Computed values

GeSi<sub>7</sub> in P-43m, (100) surface
functional: DFT (r2SCAN)
remark: may be polar
γ<sub>surf</sub>: 1.41 J/m^2

ScSe<sub>5</sub> in P-1
functional: DFT (r2SCAN)
net magnetic moment μ: 0.00 μB per atom

V<sub>2</sub>OF<sub>8</sub> in P2/c
functional: r2SCAN+U
G: 4 GPa
tensile modulus: 10 GPa

V<sub>4</sub>CuO<sub>11</sub> in Cm
functional: a test of r2SCAN+U's magnetic order (no splitting calculated)
remark: not an altermagnet
mean altermagnetic spin-splitting energy calculated with the HSE06 hybrid functional: 0.000 eV

Al<sub>3</sub>Ni<sub>2</sub>La in Cmcm
functional: DFT (r2SCAN)
volume: 16.8 Å³ per atom
lab value: volume 17.06 Å³/atom (diffraction)

GaTi8N4 in I4/m
functional: DFT (r2SCAN)
volume: 12.5 Å³ per atom

TiSe<sub>5</sub> in Cmcm
functional: DFT (r2SCAN)
ρ: 4.79 g/cm^3
energy above the lowest-energy combination of other phases: 6 meV/atom
cohesive energy per atom: 3.53 eV/atom
electronic DOS g(E<sub>F</sub>): 0.01 per eV per atom

L21 InAu<sub>2</sub>Th
functional: DFT (r2SCAN)
volume: 22.8 Å³ per atom
lab value: volume 22.09 Å³/atom (diffraction)

AgCo<sub>6</sub>Y<sub>12</sub> in Im-3
functional: DFT (r2SCAN)
highest magnetic moment on any atom: 0.91 μ_B
net magnetization: 0.02 T
spin polarization ratio at the Fermi energy (absolute value): 38 %
magnetic energy difference ΔE = E<sub>other</sub> − E<sub>FM</sub> (lowest-energy other order): 10 meV per magnetic atom

Fe3Pb2 in R-3m
functional: r2SCAN+DMFT at 600 K with a fixed double counting, paramagnetic
PM-state E<sub>gap</sub> (DMFT): 0.0 eV
largest single-axis instantaneous local moment from dynamical mean-field theory: 2.46 μ_B
DMFT long-time local moment along one axis in the paramagnetic state, maximum over sites: 2.00 μ_B

CoMn<sub>3</sub>P<sub>4</sub> in Pm
functional: DFT (r2SCAN)
highest magnetic moment on any atom: 2.38 μ_B
net magnetization: 0.00 T
spin polarization ratio at the Fermi energy (absolute value): 0.00 %
magnetic energy difference ΔE = E<sub>other</sub> − E<sub>FM</sub> (lowest-energy other order): -30.3 meV per magnetic atom

La12Ni5In in Immm, no spin
functional: DFT (r2SCAN)
ρ: 6.59 g/cm^3
cohesive energy per atom: 4.32 eV/atom
electronic DOS g(E<sub>F</sub>): 0.888 per eV per atom

Mn5Ga in Cmmm
functional: DFT (r2SCAN)
highest magnetic moment on any atom: 3.84 μ_B
net magnetization: 0.00 T
spin polarization ratio at the Fermi energy (absolute value): 0.00 %
magnetic energy difference ΔE = E<sub>other</sub> − E<sub>FM</sub> (lowest-energy other order): -144 meV per magnetic atom

WSi in P2<sub>1</sub>3, (201) surface
functional: DFT (r2SCAN)
γ<sub>surf</sub>: 2.57 J/m^2

K2Hg3F8 in C2/m
functional: G0W0 for the filled bands (from r2SCAN, with r2SCAN's spin-orbit coupling)
theoretical G₀W₀ quasiparticle band gap: 5.20 eV
theoretical difference between the band gap and the upper valence bandwidth, E<sub>g</sub> − W<sub>v</sub> (G0W0): 4.29 eV
G₀W₀ quasiparticle bandwidth of the highest group of valence bands: 0.91 eV
theoretical G0W0 band gap minus the depth of the outermost core band below the VBM: -6.89 eV
depth of the highest-lying core band below the valence-band maximum from one-shot GW: 12.10 eV
gap between the outermost core band and the next higher band: 6.23 eV

Sr<sub>2</sub>SiS<sub>4</sub> in P2<sub>1</sub>/m
functional: derived from diffusion Monte Carlo on cohesion (with LDA's fixed nodes) and from the RPA on formation and cohesion (on r2SCAN's orbitals)
amount by which the random phase approximation underestimates the cohesive energy: 0.18 eV/atom

BaCu<sub>4</sub>VO<sub>17</sub>P<sub>4</sub> in P42<sub>1</sub>2
functional: r2SCAN+U+rVV10
net magnetic moment μ: 0.00 μB per atom

SrLiAsO<sub>4</sub> in P6<sub>1</sub>
functional: diffusion Monte Carlo on cohesion (with LDA's fixed nodes, against r2SCAN)
ΔE<sub>coh</sub> (DMC − DFT): 0.02 eV/atom

BaSrSiO4 in P-3m1
functional: DFT (r2SCAN)
ΔH<sub>f</sub>: -3.20 eV/atom

Y2Ir2Ge in C2/c
functional: DFT (r2SCAN)
compression modulus: 126 GPa

ZrSrN<sub>2</sub> in R-3m
functional: DFT (r2SCAN)
volume: 14.6 Å³ per atom

AlIn<sub>3</sub>N<sub>4</sub> in I-42m
functional: DFT (r2SCAN)
volume: 14.1 Å³ per atom

ScY<sub>5</sub>N<sub>6</sub> in C2/m
functional: DFT (r2SCAN)
volume: 14.1 Å³ per atom

Ba2GeAs2 in P21/c
functional: DFT (r2SCAN)
G: 23 GPa
tensile modulus: 57 GPa

B1 NaF
functional: r2SCAN+rVV10
G: 37 GPa
tensile modulus: 91 GPa
lab value: shear modulus 30.7 GPa, Young's modulus 79.01 GPa (single crystal)

AlCo<sub>2</sub>Fe<sub>2</sub> in R-3m
functional: DFT (r2SCAN)
ρ: 7.43 g/cm^3
energy above the lowest-energy combination of other phases: 17 meV/atom
cohesive energy per atom: 4.78 eV/atom
electronic DOS g(E<sub>F</sub>): 0.36 per eV per atom

SnPdZr in F-43m
functional: the relaxation of a second structure type (r2SCAN)
DFT-calculated bandgap E<sub>g</sub> of the PbFCl-type polymorph: 0.00 eV

InHo<sub>4</sub>Se<sub>2</sub> in Cmcm, (131) surface
functional: r2SCAN+rVV10
γ<sub>surf</sub>: 1.10 J/m^2

PdSbO4 in I41md
functional: r2SCAN+rVV10
ΔH<sub>f</sub>: -1.11 eV/atom

Rb2CaF4 in I4/mmm, (001) surface
functional: r2SCAN+rVV10
γ<sub>surf</sub>: 0.30 J/m^2

Au<sub>4</sub>Mg<sub>5</sub>Ge in P4/mmm
functional: DFT (r2SCAN)
G: 27 GPa
tensile modulus: 72 GPa

Ti<sub>3</sub>HfC<sub>4</sub> in R-3m
functional: DFT (r2SCAN)
ρ: 7.15 g/cm^3
energy above the lowest-energy combination of other phases: 38 meV/atom
cohesive energy per atom: 7.33 eV/atom
electronic DOS g(E<sub>F</sub>): 0.13 per eV per atom